First-principles data

With PBEsol, we obtain for NaCaLaBr6 (space group P3) a cell volume per atom of 27.1 Å3/atom.
Calculations on TiVSi (space group No. 129) (+1% uniaxial strain along [100]) with N12 yield a cell volume per atom of 14.1 Å3/atom.
With PBEsol, we obtain for BeZnTe2 (space group No. 115) (+0.8% uniaxial strain along [110]) a cell volume per atom of 25.0 Å3/atom.
With PBEsol, we obtain for CsPdBr3 (space group No. 12) (+4.5% biaxial strain in the (100) plane) a cell volume per atom of 37.4 Å3/atom.
With mBEEF, we obtain for CdIn2SiN4 (space group No. 121) (at 5 GPa) a cell volume per atom of 13.3 Å3/atom.
With rVV10, we obtain for cubic tin dioxide (space group No. 205) a cell volume per atom of 11.6 Å3/atom. When SnO2 (P42/mnm) is measured, the volume is 11.92 Å³/atom (diffraction).
Calculations on Mg2TaPt3 (space group P4/mmm) with r2SCAN+SOC yield a cell volume per atom of 15.7 Å3/atom.
Calculations on HP1-silicon disulfide (space group No. 14) (at 4 GPa) with HSE06+D3 yield a cell volume per atom of 20.1 Å3/atom. In experiments on SiS2 (I-42d) at ambient pressure, the volume is 21.34 Å³/atom (diffraction).